Simulation summary

When aluminum niobate (space group P-4m2) is calculated with PBEsol (remark: doubtful), the mean electron effective mass is 0.69 m_e. We ran LDA on Cd$_2$YCP (space group P4mm) and found that its density of states within about 0.2 eV of the Fermi level is 0.125 states/eV per atom. When In2PAs (space group P-4m2) is calculated with GW (G0W0 from PBE), the theoretical smallest direct gap is 0.583 eV. We ran PBEsol on Pb$_3$ZrSn$_2$O$_9$ (space group P4mm) and found that its formation energy is -1.81 eV/atom. When Zn2SbBr (space group P3m1) (+1% uniaxial strain along [1-100]) is calculated with rev-vdW-DF2, the theoretical band gap is 0.00 eV. When Fe$_3$CoNi$_2$ (space group Pmmm) (under 2.5 GPa) is calculated with PBEsol, the net magnetic moment is 1.76 μB/atom. We ran PET-MAD-S 1.6 (machine-learned potential) on SnSi$_3$Ge$_4$ (space group P-4m2) (uniaxial strain ∥ [001]: +1.6%, transverse dimensions constant) and found that its lowest optical phonon at the zone centre (negative if imaginary) is 63.79 cm⁻¹. When Ge$_3$Si$_5$ (space group Pm) (uniaxial [100] strain of -0.8%) is calculated with PBE, the lattice constant a is 6.748 Å, the lattice constant b is 3.936 Å, the lattice constant c is 12.98 Å, the density is 3.452 g/cm³, the mean distance to the nearest neighbour is 2.392 Å and the shortest distance from Ge to its first shell of neighbours is 2.391 Å. We ran optB88-vdW on 2H-tungsten diselenide ((0001)-plane biaxial strain: +1%) and found that its volume is 21.6 Å³/atom. Measurements on unstrained WSe2 (P63/mmc) find a volume of 20.15 Å³/atom (diffraction). We ran PBE on L10 CoPt (space group P4/mmm) (under 1.5 GPa) and found that its net magnetic moment is 1.10 μB/atom. Measurements on CoPt (P4/mmm) at ambient pressure find a net moment of 1.2 μB/atom. When BiSbTe$_3$ (space group R3m) is calculated with PBE+D3(BJ), the volume is 32.5 Å³/atom. When KLaHf$_2$O$_6$ (space group Amm2) is calculated with PBE, the theoretical smallest direct gap is 3.843 eV. When YNbO4 (space group P4/nbm) is calculated with MACE-MPA-0 (machine-learned potential), the formation energy is -3.25 eV/atom. We ran PBE on ScGaO$_3$ (space group Pnma) (uniaxial [001] strain of -1.5%) and found that its lattice constant a is 5.380 Å, its lattice constant b is 7.694 Å, its lattice constant c is 4.980 Å, its density is 5.242 g/cm³, its mean distance to the nearest neighbour is 1.990 Å and its shortest distance from Ga to its first shell of neighbours is 1.952 Å. When bismuth monoiodide (space group Pm-3m) is calculated with r2SCAN+D3(BJ), the formation energy is 0.14 eV/atom. Experiment gives BiI (C2/m) a formation enthalpy of -13.33 kcal/mol (298 K). We ran LDA on SnBi$_2$Te$_4$ (space group R-3m) and found that its formation energy is -0.25 eV/atom. Experimentally, it has a formation enthalpy of -170.5 kJ/mol (298 K, EMF). We ran PBE+D3(BJ) on BaBiO2Br (space group I4mm) and found that its formation energy is -1.97 eV/atom. We ran PBE+D4 on MgZn$_4$Se$_3$Te$_2$ (space group R3m) (remark: doubtful: it includes the strain energy of another functional's geometry) and found that its formation energy is -0.65 eV/atom. When Li$_{12}$Mn$_4$SO$_{11}$ (space group Amm2) ((010)-plane biaxial strain: +1%) is calculated with PBEsol (remark: not the ground state; doubtful: the k-mesh, or the interpolation on it, may be too coarse), the net magnetic moment is 0.56 μB/atom. We ran rVV10 on Co2AsBr (space group P3m1) (4 GPa) and found that its net magnetic moment is 0.37 μB/atom. When indium (space group I-43d) ((001)-plane biaxial strain: -1%) is calculated with r²SCAN (remark: doubtful: the k-mesh, or the interpolation on it, may be too coarse), the density of states within about 0.2 eV of the Fermi level is 0.470 states/eV per atom. When KLiTa$_2$O$_6$ (space group Cmmm) is calculated with MACE-MPA-0+D3(BJ) (machine-learned potential), the lowest optical phonon at the zone centre (negative if imaginary) is -237.5 cm⁻¹. When Ru$_2$Co (space group P-62m) is calculated with vdW-DF, the density of states within about 0.2 eV of the Fermi level is 1.204 states/eV per atom. When Al$_5$P$_3$As$_2$ (space group R3m) is calculated with GFN1-xTB (tight binding), the bulk modulus is 69 GPa.